We ran PET-MAD-S 1.6 (machine-learned potential) on fcc Cu and found that its atomic volume is 11.5 Å³ per atom. In the lab, it shows a volume of 11.49 Å³/atom (180 K, diffraction).
When NaNbS2 in P63/mmc is calculated with DFT-PBE, the atomic volume is 18.0 Å³ per atom. In experiments on it, the volume is 17.81 Å³/atom (diffraction).
We ran PBEsol+D3(BJ) on ordered In₀.₅Al₀.₅As in Cm, monoclinic and found that its calculated electronic band gap is 0.55 eV.
We ran PET-OMat-S (machine-learned potential) on the (110) facet of B₂CoFe₂Ni in Fmm2, orthorhombic (film thickness 7.1 Å) and found that its surface energy per unit area is 2.45 J m⁻².
When CGe₃Si₂ in P3m1, trigonal is calculated with AM05, the density of states within about 0.4 eV of the Fermi energy is 0.109 states/eV per atom.
We ran revPBE on SnGeTe2 in Cm and found that its atomic volume is 32.4 Å³ per atom.
When the (111) facet of B32 CdLi (film thickness 11.5 Å) is calculated with rSCAN, the density of states within about 0.2 eV of the Fermi energy is 0.427 states/eV per atom.
We ran rev-vdW-DF2 on a substitutional bismuth impurity at the tellurium site (BiTe) (next to 3 Sc) in GeSbScTe₄ in R3m, rhombohedral (1 out of 16) (remark: doubtful) and found that its density of states within about 0.4 eV of the Fermi energy is 0.177 states/eV per atom.
We ran RPBE on GeNiPdSi in Pm, monoclinic and found that its atomic volume is 14.9 Å³ per atom.
When the (001) facet of NaCl-type CsI (film thickness 11.4 Å) is calculated with SevenNet-0+D3(BJ) (machine-learned potential), the surface energy per unit area is 0.12 J m⁻².
When the (10-10) facet of hexagonal BaCl₂ (film thickness 20.8 Å) is calculated with SevenNet-l3i5 (machine-learned potential), the surface energy per unit area is 0.20 J m⁻².
When the (0001) facet of corundum-type Ga₂O₃ (film thickness 6.8 Å) is calculated with HSE06@PBE, the calculated electronic band gap is 4.53 eV. Measurements on bulk Ga2O3 (α, corundum, R-3c) find a band gap of 5.1 eV.
When WMoC in P21/c is calculated with DFT-PBE, the atomic volume is 12.6 Å³ per atom.
When NbO₁₀P₂Ta in P4mm, tetragonal is calculated with DFT-PBE, the static dielectric constant ε0 is 11.5.
We ran EAM (force field) on the (10-11) facet of FeNi₂Pt₂ in R-3m, rhombohedral (film thickness 6.9 Å) and found that its surface energy per unit area is 2.18 J m⁻².
We ran DFT-PBE on the (110) surface of Na3Bi in Fm-3m (10.7 Å film) and found that its WF is 3.46 eV.
We ran HSE06@PBE on a (001)-oriented slab of MgO (with a thickness of about 8 Å) and found that its calculated electronic band gap is 5.16 eV.
When a neutral silicon-on-nitrogen antisite defect (SiN) (site 8 of 8) in ordered Ge₁.₅Si₁.₅N₄ in Pm, monoclinic (28-atom supercell) is calculated with DFT (LDA) (remark: doubtful), the total spin magnetic moment of the cell is 0.499 μB and the maximum site-projected spin moment is 0.077 μB.
We ran PET-MAD-S 1.6 (machine-learned potential) on ordered GaSb₀.₂₅P₀.₇₅ in P-43m, cubic and found that its aggregate shear-wave velocity VS is 3.072 km s⁻¹ and its Debye temperature derived from elastic moduli is 360.7 K.
We ran MACE-MPA-0 (machine-learned potential) on Al₂BiO₆Ti in R3, rhombohedral and found that its K0 is 148 GPa.
We ran DFT-PBEsol on ordered Sn₀.₂₅Ge₀.₇₅ in P-3m1, trigonal and found that its atomic volume is 25.7 Å³ per atom.
When Bi substituting for Sn in ZnSnO3 in R3c (1 in 8) is calculated with DFT-PBE, the unit cell dimension a is 5.382 Å, the unit-cell parameter c is 14.33 Å, the ⟨d⟩ from the doped site to its 6 NNs is 2.236 Å and the atomic volume change ΔΩ/Ω0 is 1.968 %.
When the (0001) facet of corundum-type O₃V₂ (film thickness 4.8 Å) is calculated with DFT-PBE, the mean nearest-neighbour distance is 1.835 Å, the film thickness t from the outermost nuclear positions is 3.636 Å and the separation of the closest pair of atoms is 1.799 Å.
When MoReS₄ in Cm, monoclinic is calculated with DFT (LDA) (remark: doubtful: it includes the strain energy of another functional's geometry), the E_f is -0.79 eV/atom.
We ran DFT-PBEsol on the (10-10) facet of LaY in P6₃/mmc, hexagonal (film thickness 12.7 Å) (remark: doubtful: it includes the strain energy of another functional's geometry) and found that its surface energy per unit area is 0.95 J m⁻².
We ran rVV10 on graphite (C) in P63/mmc and found that its unit cell dimension a is 2.470 Å and its mean nearest-neighbour distance is 1.426 Å. When it is measured, a = 2.461, c = 6.697 Å (graphite).
We ran LAK on a substitutional bismuth impurity at the silicon site (BiSi) in willemite-II N₄Si₃ in I-43d, cubic (1 out of 12) and found that its substitutional energy is 7.49 eV.
We ran optB88-vdW on Ca3Hf3Sn2C2 in P-4m2 (remark: doubtful: the average over energy may be far from the value at the Fermi level itself, and can even change the other way) and found that its density of states within about 0.4 eV of the Fermi energy is 0.479 states/eV per atom.
We ran DFT-PBEsol on ordered CdSe₀.₅Te₀.₅ in R3m, rhombohedral and found that its unit cell dimension a is 4.437 Å, its unit-cell parameter c is 21.73 Å, its density is 5.802 g/cc, its mean nearest-neighbour distance is 2.673 Å and its separation of the closest pair of atoms is 2.626 Å.
When ordered AlSb₀.₇₅As₀.₂₅ in P-43m, cubic is calculated with PET-MAD-S 1.6 (machine-learned potential), the K0 is 54 GPa.
We ran DFT-PBE on a neutral gallium monovacancy (VGa) (next to 4 As) in AsGaInSb in P3m1, trigonal (32-atom supercell) (remark: doubtful) and found that its total spin magnetic moment of the cell is 0.313 μB and its maximum site-projected spin moment is 0.030 μB.
When a neutral oxygen monovacancy (VO) (site 3 of 3) in O₈Ti₃W in Cmmm, orthorhombic (24-atom supercell) is calculated with DFT-PBEsol (remark: doubtful), the density of states within about 0.4 eV of the Fermi energy is 0.416 states/eV per atom.